First-principles data

Within r2SCAN meta-GGA, TaWSe4 in P-6m2 (+1.5% biaxial strain in the (0001) plane, other dimensions held) is found to have a D(E) averaged from about 0.2 eV below to about 0.2 eV above EF of 0.413 states/eV per atom.
Within r2SCAN meta-GGA, wurtzite GaAs in P63mc (-1.5% uniaxial strain along [11-20]) is found to have an effective mass of electrons of 0.06 m_0. Measurements on unstrained GaAs (zinc blende, F-43m) find an electron mass of 0.067 m_e (literature value).